| compound | space group | system | theory | remark | result | experiment |
|---|---|---|---|---|---|---|
| Si2GeN4 | P21/m | O substituting for N (site 2 of 4), 1 in 16 | r2SCAN | - | calculated largest energy gap near the Fermi level 2.020 eV; calculated HOMO-LUMO gap 0.664 eV | - |
| HfTiSi2 | P21/m | (010) surface, 3.7 Å film | LDA | - | N(E) within ~0.2 eV of E_F 0.748 states/eV per atom | - |
| MgZn | Pmma | - | PBEsol | doubtful: the cell and its end members may not have kept one structure | mixing energy relative to Mg and Zn in the P63/mmc structure -66.39 meV atom⁻¹ | - |
| Ge9Sn2Si | Cm | - | GFN1-xTB (tight binding) | - | volume 25.2 Å³ per atom | - |
| GePd3Si3Ti | Pm | - | PET-OMAD-S (machine-learned potential) | - | G_VRH 47.85 GPa; Hill Young's modulus E_H 129.1 GPa; maximum phonon frequency at Γ (simulation cell) 387.2 cm^-1 | - |
| FeV | R-3m | - | PBE | - | total magnetic moment per atom 0.38 μ_B/atom | FeV (Pm-3m): saturation moment per atom = 0.41 μB (saturation magnetisation) |
| WSiC2 | R3m | (11-20) surface, 4.7 Å film | PBEsol | doubtful: it includes the strain energy of another functional's geometry | surface formation energy 2.16 J m⁻² | - |
| CdHg3Te4 | P-43m | - | optB88-vdW | - | maximum phonon frequency at Γ (simulation cell) 134.1 cm^-1; CdTe–HgTe mixing energy (F-43m endmembers as reference) 2.840 meV atom⁻¹ | - |
| Mo2Si6W | C222 | neutral W vacancy (VW), 36-atom simulation cell, with respect to the elemental phases | PET-OMAD-S (machine-learned potential) | - | formation enthalpy 2.68 eV | - |
| HfO4Zr | Pmmn | (010)-oriented surface, slab thickness = 7.2 Å | HSE06@PBE | - | conduction band minimum below the vacuum level 1.70 eV | - |
| bcc Li | - | Hf on a lattice site (HfLi), 1 of 54 replaced | LDA | doubtful: it includes the strain energy of another functional's geometry | energy of substitution 2.24 eV | - |
| In2PtSr | Cmcm | (001)-oriented surface, slab thickness = 15.7 Å | WC | doubtful | N(E) within ~0.2 eV of E_F 0.523 states/eV per atom | - |
| GeO6Si2 | C222 | - | PBE+D3(BJ) | doubtful: it includes the strain energy of another functional's geometry | SiO2–GeO2 mixing energy (P6422 endmembers as reference) 4.032 meV atom⁻¹ | - |
| Mg4Se3Te | Cm | - | HSE06 | - | calculated VBM–CBM gap 2.90 eV | - |
| Sb2Se3 | Pnma | ultrathin sheet, thickness of 2 layers | HSE06+D3(BJ) | - | valence band maximum below the vacuum level 5.33 eV | Sb2Se3 (orthorhombic, Pbnm setting, Pnma): ionisation energy = 5.13 eV ((100) face, XPS valence band edge and secondary electron cut-off) |
| NZr | P-3m1 | C incorporated on the N sublattice (CN), 1 of 18 replaced | SCAN | doubtful: it includes the strain energy of another functional's geometry | energy of substitution 1.81 eV | - |
| AsGa6P5 | P3m1 | - | PBEsol | - | calculated largest energy gap near the Fermi level 0.969 eV; calculated HOMO-LUMO gap 0.969 eV | - |
| MoS5SeW2 | Cm | - | PBE+D3(BJ) | - | mean interlayer distance 6.090 angstrom | - |
| SnSi5 | P3m1 | (11-20) surface, 4.0 Å film, hydrogen-capped | HSE06@PBE | - | conduction band minimum below the vacuum level 2.76 eV | - |
| PdNiGe2 | P21/m | (010) surface, 5.3 Å film | PBE | - | mean nearest-neighbour distance 2.372 angstrom; film thickness (nucleus to nucleus) 3.471 angstrom; shortest interatomic distance 2.307 angstrom | - |
| CdLi4P2 | R-3m | (11-20)-oriented surface, slab thickness = 10.9 Å | HSE06@PBE | - | valence band maximum below the vacuum level 4.75 eV | - |
| GePd2Si | P2_1 | (100)-oriented surface, slab thickness = 14.8 Å | RPBE | doubtful: it includes the strain energy of another functional's geometry | surface formation energy 0.37 J m⁻² | - |
| Al7P3Sb4 | C2 | - | PBE | doubtful | electron band mass 0.34 m_e | - |
| Hf2S4Se3TeZr2 | - | ultrathin sheet | PBE | - | mean nearest-neighbour distance 2.606 angstrom; separation of the outermost nuclei along the surface normal 3.507 angstrom; unit-cell parameter a 7.486 angstrom; unit-cell parameter b 7.493 angstrom; S–neighbour distance averaged over the 3 closest atoms 2.560 angstrom; Te–neighbour distance averaged over the 3 closest atoms 2.924 angstrom | - |
| ZrSn3Si4S2O14 | Pm | - | SCAN | - | calculated VBM–CBM gap 1.79 eV | - |
| Cs2O | Pnnm | H incorporated on the O sublattice (HO), 1 of 8 replaced | PBEsol | - | calculated largest energy gap near the Fermi level 0.324 eV; calculated HOMO-LUMO gap 0.000 eV | undoped Cs2O (R-3m): band gap = 2.0 eV |
| MgAgAs-type LuNiSb | - | - | PBEsol | - | unit-cell parameter a 6.183 angstrom | a = 6.219 Å (diffraction) |
| ScAlO3 | R3 | Zr substituting for Sc (site 2 of 2), 1 in 8 | B3LYP | - | calculated largest energy gap near the Fermi level 5.758 eV; calculated HOMO-LUMO gap 0.000 eV; net spin magnetisation per cell 1 μB; largest single-site spin moment (m_max) 0.312 μB | - |
| AlBa2Sb | Amm2 | - | PET-OMat-S (machine-learned potential) | - | compression modulus 28 GPa | - |
| AgBr2Cl3LiNa3 | Imm2 | (100)-oriented surface, slab thickness = 7.9 Å | HSE06 | - | conduction band minimum below the vacuum level 2.55 eV | - |
| Y2Ni2BiSb | R3m | (11-20) surface, 9.1 Å film | PBE | - | surface formation energy 1.15 J m⁻² | - |
| SnPtS2Se2 | C2/m | sheet, 1 layer | LDA | - | conduction band minimum below the vacuum level 4.92 eV | - |